hybrid DFT (HSE06) gives Zr2CoRh (P4/mmm) an elastic constant C13 of 107.1 GPa, an elastic constant C33 of 223.9 GPa, an elastic constant C44 of 57.52 GPa, a largest spin moment on one atom of 1.872 μB, a Poisson's ratio (Hill average) of 0.340 and a longitudinal speed of sound in a polycrystal of 5.168 km/s. EV93 gives TaZrLuO₆ (P4₂nm) an electron effective mass of 1.76 m_e. hybrid DFT (HSE06) predicts that SnHgCu₂S₂TeSe (Cm) (remark: doubtful) has a theoretical band gap of 0.50 eV. HISS+SOC predicts that CsSiSe₃ (P1̄) has a volume of 34.4 Å³/atom. DFT (r2SCAN) predicts that α-B (R-3m) (+2.4% biaxial strain in the (0001) plane) has a volume of 7.6 Å³/atom. In the lab, unstrained B (R-3m) shows a volume of 7.32 Å³/atom (diffraction). hybrid DFT (HSE06) gives Sn₄AuCo (P4/mmm) a volume of 22.0 Å³/atom. DFT (LDA) gives InPtMg (F4̄3m) a lowest optical phonon at the zone centre (negative if imaginary) of 147.2 cm⁻¹. DD-RSH-CAM predicts that CsRb2KH4 (P4/mmm) (-3% biaxial strain in the (001) plane) has a theoretical band gap of 4.85 eV. hybrid DFT (HSE06) gives CaSrOTe (P6₃mc) a volume of 28.1 Å³/atom. hybrid DFT (HSE06) predicts that AlRu₃Mo₂ (P4/mmm) has a density of states within about 0.2 eV of the Fermi level of 0.696 states/eV per atom, a shear modulus (Hill average) of 130.0 GPa, a Young's modulus (Hill average) of 338.2 GPa, an elastic constant C11 of 434.3 GPa, an elastic constant C12 of 169.1 GPa and an elastic constant C13 of 240.1 GPa. DD-r2SCANH predicts that Ga₆InP₄Sb₃ (Cm) has a theoretical band gap of 0.72 eV. Tersoff (force field) gives ordered Ge₀.₁₂₅Si₀.₈₇₅ (P3m1) (-0.5% equibiaxial strain in (101̄0)) an energy relative to the unstrained cell of 0.606 meV/atom and a mean in-plane stress, positive in tension of -0.959 GPa. DFT (PBEsol) gives Al₃BP₃Sb (P3m1) (external pressure of 6 GPa) a density of states within about 0.2 eV of the Fermi level of 0.165 states/eV per atom. DFT (r2SCAN) predicts that Sr3SbBr3 (Pm-3m) has a formation energy of -2.12 eV/atom. PBEsol+DMFT predicts that Co (R-3m) has a largest lasting moment of a d shell in the paramagnet of 0.720 μB, a largest instantaneous moment of a d shell of 1.608 μB and a mass enhancement of the quasiparticles of 2.103. PET-OMat-S (machine-learned potential) predicts that CuRhScSi₂ (I4̄m2) has a volume of 15.2 Å³/atom.